Within DFT (r2SCAN), a Se substitutional on C (SeC) in Nb2WCN2 [P3m1, No. 156] (1 out of 4) (remark: doubtful: it includes the strain energy of another functional's geometry) is found to have a substitution energy of 3.6 eV. Within PBE+D3(BJ), HfZrSe2Te2 [Pm, No. 6] is found to have an energy of formation of -1.1 eV/atom. Within HSE06@PBE, hexagonal GeO2(0001) (d_slab = 5.7 Å) is found to have an electron affinity of 5.5 eV. A neutral vacant O site (VO) (site 2 of 3) in TiSi3O8 [C2/m, No. 12] (36-site supercell) was studied in hybrid DFT (HSE06) (remark: doubtful), where its calculated widest gap near the Fermi level equals 1.745 eV. Within WC, Mn2SbBi(11-20) [P-6m2, No. 187] (d_slab = 8.4 Å) (remark: doubtful: it includes the strain energy of another functional's geometry) is found to have a surface energy of 1.1 J/m2. Within PET-OMat-S (machine-learned potential), Al3PAs2(11-20) [P3m1, No. 156] (d_slab = 10.0 Å) is found to have a surface energy of 0.8 J/m2. The (110) face of coloradoite (HgTe) (d_slab = 4.7 Å) was studied in HSEsol, where its calculated band gap equals 1.9 eV. Measurements on bulk HgTe (F-43m) find a band gap of 0 eV (a semimetal, at an unstated temperature). Within DFT (PBEsol), Co substituting for Mn in MnFe2NiB2 [Fmm2] (1 in 6) is found to have a substitution energy of 0.3 eV. Al2TaNbO8 [Cm, No. 8] was studied in DFT (PBE), where its density equals 5.229 g/cm³, its mean distance to the nearest neighbour equals 1.877 Å, its lattice constant a equals 12.26 Å, its lattice constant b equals 3.801 Å, its lattice constant c equals 6.523 Å and its β of the conventional cell equals 107.7 °. InBNSb [P3m1] (under -1.2% of biaxial strain in the (0001) plane (on the ordered crystal's own axes)) was studied in DFT (PBEsol), where its lattice constant a equals 3.555 Å and its lattice constant c equals 6.146 Å. The (11-20) surface of MgCdS2 [R3m] (6.1 Å film) was studied in HSE06@PBE, where its electron affinity equals 3.4 eV. Within DFT (PBEsol), La4Zr3O12 [R-3, No. 148] is found to have a calculated band gap of 3.9 eV.